half-Heusler AlLiSi by DFT-r2SCAN -> mean atomic volume 17 A^3/atom; vs measured: volume 17.38 Å³/atom (diffraction)
monoclinic BBrEu₂S₃ (Cc) by r2SCAN+rVV10 -> mean atomic volume 24 A^3/atom
Cs2ZnSnO4 (I-4) by r2SCAN+rVV10 -> mean atomic volume 19 A^3/atom
orthorhombic Cl₉Cs₄I₃Sb₂ (Amm2) by HSEsol -> mean atomic volume 36 A^3/atom
Mn2Cu2SbP (P4mm) by DFT-r2SCAN -> mean atomic volume 17 A^3/atom
PdPt2Hg (R-3m), no spin by DFT-r2SCAN -> mean atomic volume 16 A^3/atom
rhombohedral Cd₂H₆KNa (R32) by DFT-r2SCAN -> mean atomic volume 13 A^3/atom
orthorhombic BMoReRu (Amm2) by DFT-r2SCAN -> mean atomic volume 12 A^3/atom
monoclinic Mn₃NiO₈Zn (Cm) by DFT-PBE -> mean atomic volume 10 A^3/atom
Cd3B2O4F4 (C2) by r2SCAN+rVV10 -> mean atomic volume 12 A^3/atom
rhombohedral Co₃Hf₃SbTe₃ (R3m) by r2SCAN+rVV10 -> mean atomic volume 21 A^3/atom
tetragonal AuLaP₂Ru (P4/nmm) by DFT-r2SCAN -> mean atomic volume 19 A^3/atom